Formula & Space group & System & Method & Result & experiment \\
\hline
TlInF3 (100) & I4/mmm & film 6.5 angstroms in thickness & PBEsol & electron affinity (EA) 3.60 eV & - \\
CrPtNi3 & C2/m & (010) surface, 7.2 Å film & r2SCAN & surface energy σ 2.59 J/m^2 & - \\
MnFe2Co2 & P3m1 & - & HSE06 & electronic density of states near the Fermi level (within about 0.4 eV) 0.450 states/eV per atom; DOS spin polarization near E_F -46.41 %; largest atomic spin magnetic moment 3.983 μ_B & - \\
MgPt2Si2 (010) & C2/m & film 10.3 angstroms in thickness & EV93 & vacuum work function 3.88 eV & - \\
Au6Ag5In (001) & Immm & film 6.1 angstroms in thickness & r2SCAN & avg. NN distance r_NN 2.876 Å; z_max − z_min of the slab's atomic positions 4.296 Å; minimum interatomic distance 2.845 Å & - \\
chalcopyrite copper aluminum selenide & I-42d & - & r2SCAN & lattice constant a 5.597 Å; c-axis lattice parameter 11.04 Å & a = 5.602, c = 10.944 Å \\
NaBi3O4Br2 (110) & Amm2 & film 5.9 angstroms in thickness & HSE06 & avg. NN distance r_NN 2.295 Å; z_max − z_min of the slab's atomic positions 5.452 Å; minimum interatomic distance 2.068 Å & - \\
Pt3Au & P4/mmm & - & EAM (force field) & mean atomic volume 16.2 Å3/atom & - \\
Sr2MgAu3Al4 & C222 & Pb substituting for Al (site 1 of 3), 1 in 12 & WC & electronic density of states near the Fermi level (within about 0.4 eV) 0.474 states/eV per atom & - \\
VSe5 & Cmcm & freestanding sheet, 2-layer slab & r2SCAN+D3(BJ) & DOS spin polarization near E_F 36.89 %; largest atomic spin magnetic moment 1.291 μ_B & - \\
ikunolite (Bi4S3) & R-3m & Te substituting for S (6-fold site), 1 in 12 & rVV10 & electronic density of states near the Fermi level (within about 0.4 eV) 0.226 states/eV per atom & - \\
Na2AuBi & Cmcm & - & r2SCAN & lattice constant a 9.410 Å; lattice parameter b 7.669 Å; c-axis lattice parameter 5.908 Å & a = 9.447 Å (single crystal, single-crystal X-ray diffraction, on the paper's own axes) \\